Simulation summary

CdZn₂S₃ (space group P3m1) was studied in HSE06@PBE, where its calculated energy band gap equals 2.56 eV.

Ni6SbTe2 (space group I4mm) was studied in WC, where its calculated energy band gap equals 0.00 eV.

B₁₂GeC₂ (space group Cm) ([001] axis strained by +2.4%, remaining dimensions unchanged) was studied in GLLB-SC, where its calculated energy band gap equals 3.20 eV.

NaBiTeSe (space group P3m1) (P3m1 ordering, 17% unlike pairs) was studied in r²SCAN, where its calculated energy band gap equals 0.84 eV.

K₂TaNbO₆ (space group P4/mmm) (sheared by +4.5% between the [110] and [001] axes) was studied in GGA-PBE, where its calculated energy band gap equals 1.47 eV. Experiment gives unstrained KTa0.5Nb0.5O3 (alloy) a band gap of 3.6 eV.

Within GW (G0W0 from PBE), CuPt-ordered InGaP₂ is found to have a calculated energy band gap of 1.46 eV. Experimentally, InGaP2 (R3m) has a band gap of 1.85 eV (CuPt-ordered, 298 K, ordered alloy, smallest gap observed).

Within vdW-DF-cx, ScNaF₄ (space group R3̄m) ([0001] axis strained by +2.4%, remaining dimensions unchanged) is found to have a calculated energy band gap of 6.12 eV.

CdZnS₂ (space group R3m) was studied in GW (G0W0 from PBEsol), where its calculated energy band gap equals 2.35 eV.

3R-CuScO₂ (at 6 GPa) was studied in GGA-PBE, where its calculated energy band gap equals 0.00 eV. When CuScO2 (3-layer polytype, R-3m) at ambient pressure is measured, the optical gap is 3.88 eV (powder, UV-vis absorption spectra).

In₃GaNSb₃ (space group Pmm2) was studied in HSE06+D3(BJ), where its calculated energy band gap equals 0.00 eV.

Within revPBE, Pt10Tl2AsP (space group Pmmm) (-2.4% uniaxial strain along [100]) is found to have a calculated energy band gap of 0.00 eV.

Within optB86b-vdW, Mg₃Na₂P₂S (space group P4/mmm) (lattice parameters set to Mg₃Ag₂P₂S values) is found to have a calculated energy band gap of 0.00 eV.